Simulation summary

vdW-DF2 gives TiO2 (I4/mmm) a calculated band gap of 3.1 eV. In the lab, TiO2 (tetragonal) shows a band gap of 3.1 eV. HSE06 gives K2CN2 (C2/m, monoclinic) a calculated band gap of 4.5 eV. vdW-DF-C09 gives MnPd5 (Cmmm, orthorhombic) a calculated band gap of 0.0 eV. r²SCAN predicts that FeC2N2S2 (C2/m, monoclinic) (-0.75% strain applied along the [100] axis) (remark: not the ground state) has a calculated band gap of 0.4 eV. Experimentally, unstrained FeC2N2S2 (C2/m) has a band gap of 3.2 eV (powder, diffuse reflectance). optB88-vdW predicts that LaYMgAl (Imm2, orthorhombic) has a calculated band gap of 0.0 eV. PBEsol gives La4Au3Ge (Pmm2, orthorhombic) a calculated band gap of 0.0 eV. evGW0@PBEsol gives delafossite AgAlO2 (R-3m, rhombohedral) a calculated band gap of 2.7 eV. In the lab, it shows an optical gap of 3.6 eV (powder, diffuse reflectance). PBEsol predicts that LaCuP2 (I-4m2) (on the lattice of YCuP2) has a calculated band gap of 0.0 eV. HSE06 gives P4Se3 (R-3m, rhombohedral) a calculated band gap of 0.0 eV. HSE06 predicts that CoBi2O6 (P-31m) (+0.8% uniaxial strain along [0001]) (remark: doubtful) has a calculated band gap of 1.1 eV. PBEsol predicts that Rh3Cu6InSn2 (C2/m, monoclinic) (strained +3% in shear between [010] and [100]) has a calculated band gap of 0.0 eV. HSE06 gives Ba4P2O (Cmce, orthorhombic) a calculated band gap of 1.6 eV. v2-sregTM predicts that Sc3NiCu2 (Cmmm, orthorhombic) (P = 2 GPa) has a calculated band gap of 0.0 eV. HSE06 predicts that Y2ZnAl (P4/mmm, tetragonal) has a calculated band gap of 0.0 eV. HISS gives Ge2Si3 (R3m) a calculated band gap of 1.3 eV. HSE06 gives LiInF4 (Cmmm, orthorhombic) a calculated band gap of 6.6 eV. B1WC predicts that ordered AuSn0.25Ge0.75As (P1, triclinic) has a calculated band gap of 0.6 eV. r²SCAN predicts that PbMgC2O6 (R-3, rhombohedral) has a calculated band gap of 4.8 eV. HSE06 gives InSbS4 (I-4, tetragonal) a calculated band gap of 3.0 eV. r²SCAN predicts that KIn4I5 (I4/m, tetragonal) has a calculated band gap of 1.9 eV. LDA predicts that CaNi3In2 (P6/mmm, hexagonal) has a calculated band gap of 0.0 eV. BEEF-vdW gives Cd5ZnSe6 (P3m1) a calculated band gap of 0.5 eV. LDA predicts that Pd2AgZn (P4/mmm) has a calculated band gap of 0.0 eV. LAK predicts that CaAuLi (Imm2, orthorhombic) has a calculated band gap of 0.0 eV. In the lab, CaAuLi (Pnma) shows a band gap of 0 eV (metallic, no gap).